DFT results

When half-Heusler MgPdSb in F-43m is calculated with PBE, the enthalpy of formation is -0.62 eV per atom. When TlInCl2 in P21/m is calculated with r²SCAN+rVV10, the enthalpy of formation is -1.10 eV per atom. When PbO2 in P-3m1 is calculated with r2SCAN, the atomic volume is 15.2 Å³ per atom. As measured, PbO2 (P42/mnm) has a volume of 13.87 Å³/atom (diffraction). When Ru3AlC in Pm-3m is calculated with r²SCAN, for the best-conducting or the mean polarisation, the lowest plasmon resonance energy (max-conductivity or avg. polarization) is 15.65 eV.